[PBEsol] GeSn6C (space group No. 6): theoretical density = 5.971 g/cc, average distance from each atom to its closest neighbor = 2.431 Å, a-axis lattice constant = 7.117 Å, lattice parameter b = 4.263 Å, cell length c = 7.305 Å, angle β between the conventional lattice vectors a and c = 90.37 degrees
[r2SCAN] La2TaNbO8 (space group C2): ΔH_f = -3.53 eV atom⁻¹
[PBE+D4] InGaAs2 (space group No. 156): volume = 25.9 Å³/atom
[HSE06@PBE] Li7SbO6 (space group No. 146): theoretical smallest valence-to-conduction band gap at the same k-point = 5.561 eV
[LDA] AgCrSeTe (space group R3m), at 8 GPa: mean density of states in a window of roughly ±0.2 eV centred on E_F = 0.555 states/eV per atom, ⟨v_F⟩ = 2.756 10⁵ m/s, spin polarization around the Fermi energy = 23.51 %, highest spin moment of any atom = 2.544 Bohr magnetons
[r2SCAN] Ti2NbN3 (space group No. 71): volume = 9.9 Å³/atom
[optB86b-vdW] Ga4Se3S (space group No. 156), +1% biaxial strain in the (0001) plane: electron band mass = 0.11 m_e
[RPBE] AuBiCl4 (space group No. 12) (remark: doubtful): hole effective mass (harmonic mean over directions) = 2.013 m_e
[r2SCAN] Sr3GeSe (space group P3m1): theoretical band-gap energy = 0.79 eV
[PBE] WMoRu6 (space group No. 187), -3% biaxial strain in the (11-20) plane: a-axis lattice constant = 5.414 Å, cell length c = 4.230 Å, theoretical density = 13.34 g/cc, average distance from each atom to its closest neighbor = 2.641 Å, smallest first-neighbour distance of molybdenum = 2.638 Å, longest center-to-vertex distance in the Mo coordination polyhedron = 2.824 Å
[PBE+D3(BJ)] W3MoSe6Te2 (space group Pm), -2.4% biaxial strain in the (001) plane: volume = 20.2 Å³/atom
[r2SCAN] GeSiCSn (space group No. 8), at 20 GPa: theoretical density = 6.535 g/cc, average distance from each atom to its closest neighbor = 2.035 Å, smallest first-neighbour distance of germanium = 2.315 Å, longest center-to-vertex distance in the Ge coordination polyhedron = 3.298 Å, (V − V_0)/V_0 = -19.83 %
[SevenNet-0 (machine-learned potential)] NdNiPdAl3 (space group No. 194), -0.5% biaxial strain in the (0001) plane: strain energy E_s = 0.483 meV atom⁻¹, avg. in-plane stress (+ = tension) = -0.893 GPa
[PBEsol] SrZrPt4 (space group No. 216): ΔH_f = -0.69 eV atom⁻¹
[PBEsol] GaAl5P3As3 (space group No. 156), +2% biaxial strain in the (0001) plane, other dimensions held (remark: doubtful): relative permittivity ε_r (electronic contribution, averaged over directions) = 9.586, long-wavelength index of refraction (isotropic average) = 3.096
[rigid-ion Morse (force field)] cubic SrTiO3, +1% biaxial strain in the (001) plane: strain energy E_s = 1.869 meV atom⁻¹, avg. in-plane stress (+ = tension) = 2.443 GPa
[SevenNet-l3i5+D3(BJ) (machine-learned potential)] LiScSe2 (space group No. 74): bulk modulus K = 61 GPa
[HSE06] Mg5Hg2SeTe6 (space group No. 44): theoretical smallest valence-to-conduction band gap at the same k-point = 1.985 eV
[HSE06@PBE] As2S3, sheet, +2% uniaxial strain in its plane, at right angles to a shortest lattice vector, other dimensions held: EA = 3.50 eV
[LDA] Ga3AlB2N6 (space group No. 8) (remark: doubtful: it includes the strain energy of another functional's geometry): ΔH_f = -0.66 eV atom⁻¹
[PBE0@PBE] Al4TeSe2S (space group No. 156): theoretical band-gap energy = 1.85 eV
[HSE06] Cd3HgZnS5 (space group Cm): theoretical smallest valence-to-conduction band gap at the same k-point = 1.843 eV
[PBEsol] Ti4AlN3 (space group No. 194) (remark: without LO-TO splitting): ω_max(Γ) = 624 1/cm; vs measured: highest zone-centre phonon = 596 cm⁻¹ (highest Raman-active mode, E1g, Raman spectroscopy)
[GW (G₀W₀@PBEsol)] Y3Sc2InN6 (space group No. 156): theoretical band-gap energy = 1.22 eV
[PBEsol] TbCo2Ni3 (space group No. 65), -1% biaxial strain in the (100) plane: longest center-to-vertex distance in the Tb coordination polyhedron = 3.088 Å, relative change in the (100) interplanar spacing = 0.911 %
[HSE06] ScSbS3, nanosheet: theoretical smallest valence-to-conduction band gap at the same k-point = 2.152 eV
[PBEsol] K2CoI4 (space group No. 11), +1.6% biaxial strain in the (001) plane, other dimensions held (remark: doubtful): electron band mass = 2.51 m_e
[WC] TaNbBi2 (space group No. 44): ΔH_f = 0.38 eV atom⁻¹
[PBE] Mn2As (space group No. 129): magnetic moment = 0.00 μB per atom
[GW (G₀W₀@PBE)] PbBr2 (space group No. 136): theoretical smallest valence-to-conduction band gap at the same k-point = 3.893 eV; vs measured: PbBr2 (Pnma): band gap = 4.1 eV (8 K, two-photon excitation spectroscopy)
[HSE06@PBE] GaAlO3 (space group No. 8), -1.6% biaxial strain in the (001) plane: theoretical band-gap energy = 4.91 eV; vs measured: GaAlO3 (alloy, R-3c): band gap = 6.45 eV (film, XPS energy-loss onset)
[AM05] Nb4ZrN5 (space group No. 166), on the lattice of Nb4TaN5: theoretical band-gap energy = 0.00 eV